Calculated properties

Cl3 H4 N1 [Pnma] | optB86b-vdW | enthalpy of formation -0.57 eV per atom
Al1 Br4 N1 [C2/m] | rev-vdW-DF2 | enthalpy of formation -0.71 eV per atom
uranyl metavanadate [C2/m], spin-unpolarized | r2SCAN+rVV10 | enthalpy of formation -2.74 eV per atom
LuAu3 [Pmmn] | r2SCAN+rVV10 | enthalpy of formation -0.74 eV per atom
ThSiS [I4/mmm] | r2SCAN+rVV10 | enthalpy of formation -1.52 eV per atom
Ga1 Pd2 Sb1 [Pmn2_1] | LDA | enthalpy of formation -0.54 eV per atom
platinum silicide [P2_13] | r2SCAN | enthalpy of formation -0.45 eV per atom [observed: PtSi (Pnma): formation enthalpy = -120 kJ/mol (298.15 K)]
Hf2 In5 [P4/mbm] | r2SCAN+rVV10 | enthalpy of formation -0.26 eV per atom
Ir1 Ru2 Ti3 [P-3m1] | r2SCAN | enthalpy of formation -0.87 eV per atom
ThCr2Si2-type LaNi2As2 | r2SCAN | enthalpy of formation -0.90 eV per atom
As3 K1 Mn4 [P4/mmm] | r2SCAN+rVV10 | enthalpy of formation -0.55 eV per atom
WC-type tantalum monocarbide | r2SCAN | enthalpy of formation -0.26 eV per atom [observed: TaC (Fm-3m): formation enthalpy = -35 kcal/mol (298 K)]
potassium sodium hexafluorosilicate [F-43m] | r2SCAN+rVV10 | enthalpy of formation -3.40 eV per atom
Pt6HgIn5 [P-6m2] | r2SCAN+rVV10 | enthalpy of formation -0.51 eV per atom
Li6 Ni1 Si3 Zn2 [I-4m2] | r2SCAN | enthalpy of formation -0.32 eV per atom
Hg1 Mg2 Ra3 [P-3m1] | r2SCAN | enthalpy of formation -0.14 eV per atom
C4 Mo2 Sc1 Zr1 [P-3m1] | PBEsol | enthalpy of formation -0.52 eV per atom
SrBeAsP [P21/m] | r2SCAN | enthalpy of formation -0.84 eV per atom
potassium diselenide [Cmce] | r2SCAN+rVV10 | enthalpy of formation -1.08 eV per atom
Li2 S3 Zr1 [Immm] | r2SCAN | enthalpy of formation -1.71 eV per atom
Be1 O7 Si2 Sr2 [P-42_1m] | r2SCAN | enthalpy of formation -3.22 eV per atom
S15 Sb2 Zn12 [Cm] | r2SCAN+rVV10 | enthalpy of formation -0.82 eV per atom
Hf3 Li2 N4 O1 [Immm] | r2SCAN | enthalpy of formation -2.01 eV per atom
NaVO3 [R-3] | PBEsol | enthalpy of formation -2.29 eV per atom [observed: NaVO3 (C2/c): formation enthalpy = -1151 kJ/mol (298 K)]